Simulation summary

Calculations on Mg4Mn4Si3Ge (I4mm, tetragonal) (under uniaxial strain of +1.5% in the [110] direction) with r2SCAN+rVV10 (remark: not the ground state; doubtful: the cells may be in different spin or electronic states, so their differences needn't come from the stated change) yield a density of electronic states g(E) within roughly 0.4 eV on either side of the Fermi level of 0.540 states/eV per atom, a spin polarisation in the vicinity of the Fermi level of -4.10 %, a maximum spin magnetic moment on a single atom of 2.963 μ_B, a strain energy of 1.286 meV per atom and a uniaxial tensile stress (negative in compression) of 0.514 GPa.
With HSE, we obtain for Mo6GaGe (Pm-3, cubic) a calculated E_g of 0.00 eV.
Calculations on AlBP2 (P-4m2, tetragonal) (pressure: 12 GPa) with PET-MAD-S 1.6 (machine-learned potential) yield a mean atomic volume of 14.4 Å³ per atom.
Calculations on CuNiGe3O8 (Cm, monoclinic) (ε_biax = -1.5% in the (100) plane) with PET-OMat-S (machine-learned potential) yield a lowest zone-centre optic mode frequency (negative when imaginary) of 137.5 cm-1.
Calculations on MgRh5 (R32, rhombohedral) (pressure: 12 GPa) with r²SCAN yield a volume change of -4.673 %.
Calculations on Nb3CrC4 (Pm-3m, cubic) with MS1 yield a density of electronic states g(E) within roughly 0.2 eV on either side of the Fermi level of 0.286 states/eV per atom, a spin polarisation in the vicinity of the Fermi level of -5.03 % and a maximum spin magnetic moment on a single atom of 2.366 μ_B.
With r²SCAN, we obtain for TlMgScI2Br4 (C2, monoclinic) a mean atomic volume of 35.6 Å³ per atom.
With GGA-PBEsol, we obtain for Sc3GaN4 (Cmmm, orthorhombic) (ε_biax = -1% in the (010) plane) a strain energy of 2.965 meV per atom and a mean in-plane stress (negative in compression) of -4.309 GPa.
Calculations on MoWNb2S4Se4 (Pmm2, orthorhombic) with r2SCAN+D3(BJ) yield a mean atomic volume of 20.0 Å³ per atom.
With r²SCAN, we obtain for GeSi3 (P2/m) (-0.5% biaxial strain in the (010) plane) a mean atomic volume of 20.6 Å³ per atom.
Measurements on Ni3Sb (Pmmn) find a volume of 13.02 Å³/atom (diffraction). With r2SCAN+SOC, we obtain for Ni3Sb (P63/mmc, hexagonal) a mean atomic volume of 12.6 Å³ per atom.
Calculations on NaAgSe (P63/mmc, hexagonal) with HSE yield a formation energy of -0.70 eV atom⁻¹.